First-principles data

Calculations on rocksalt CCr (biaxial ε_∥ = +1.6%, (110) plane) with PBEsol yield a net magnetization of 0.4 Bohr magnetons per atom.
With PBEsol0, we obtain for NiCN2 [R-3m] a net magnetization of 0.0 Bohr magnetons per atom.
With HSE12s, we obtain for Cd2Fe3Si [R-3m] (biaxial ε_∥ = +2.4%, (0001) plane) a net magnetization of 1.5 Bohr magnetons per atom.
Calculations on Co2PtNi2 [C2/m] with optB88-vdW yield a net magnetization of 1.0 Bohr magnetons per atom.
With r2SCAN+rVV10, we obtain for F6FePb [Fm-3m] a net magnetization of 0.5 Bohr magnetons per atom.
With PBEsol+SOC, we obtain for CoFe2Ir6 [P-31m] (biaxial ε_∥ = +4.5%, (0001) plane) a net magnetization of 0.8 Bohr magnetons per atom.
With r2SCAN, we obtain for MnFePt2Ni8 [C2/m] a net magnetization of 1.1 Bohr magnetons per atom.
Calculations on Fe2TaZr [P4/mmm] (with the lattice vectors of ZrTaRu2) with r2SCAN yield a net magnetization of 0.5 Bohr magnetons per atom.
Calculations on MnPt7 [Fm-3m] with WC (remark: not the ground state) yield a net magnetization of 0.6 Bohr magnetons per atom.
With optB86b-vdW, we obtain for Mn2GeSe4 [Cmmm] (on the lattice of Mn2SnSe4) a net magnetization of 0.0 Bohr magnetons per atom.
Calculations on Cl6Na2Ru [R-3] with OFR2 yield a net magnetization of 0.2 Bohr magnetons per atom.
Calculations on Mn2Sb2Sr [P-3m1] (biaxial ε_∥ = -2%, (0001) plane) with HSE06 (remark: not the ground state; doubtful: it relaxed to a cell whose proportions differ from the given one's by over 8%) yield a net magnetization of 2.0 Bohr magnetons per atom.
With BLYP, we obtain for RhV [Pm-3m] a net magnetization of 0.9 Bohr magnetons per atom.
With TPSS, we obtain for Hg2MgMnTe4 [P-4m2] (remark: not the ground state) a net magnetization of 0.6 Bohr magnetons per atom.
As measured, Fe0.333Co0.333Ni0.333 (alloy, Fm-3m) has a saturation moment per atom of 1.702 μB (5 K, SQUID magnetometry). Calculations on CoFeNi [Imm2] with GAM yield a net magnetization of 1.8 Bohr magnetons per atom.
Calculations on Fe2PdPt [P4/mmm] with HLE17 yield a net magnetization of 1.7 Bohr magnetons per atom.
Calculations on Sc3CoAu2 [P4/mmm] with TASK yield a net magnetization of 0.1 Bohr magnetons per atom.
Calculations on Ca2NiRuZn [Cm] with HISS yield a net magnetization of 0.3 Bohr magnetons per atom.
With r2SCAN, we obtain for GdKPo2 [P6_3/mmc] a net magnetization of 1.8 Bohr magnetons per atom.
With r2SCAN-L, we obtain for AgCo3Ru2 [P4/mmm] a net magnetization of 0.8 Bohr magnetons per atom.
With vdW-DF2, we obtain for O8Ti3W [Immm] a net magnetization of 0.1 Bohr magnetons per atom.
Calculations on Al3CaFe2 [P4/mmm] (+3.38% shear deformation between [110] and [001]) with LDA yield a net magnetization of 0.4 Bohr magnetons per atom.
Calculations on Ni5Pt [P-6m2] (biaxial ε_∥ = -0.75%, (0001) plane) with PBEsol+SOC yield a net magnetization of 0.6 Bohr magnetons per atom.
With r2SCAN, we obtain for MnO6Pb2Te [Fm-3m] (remark: not the ground state) a net magnetization of 0.5 Bohr magnetons per atom.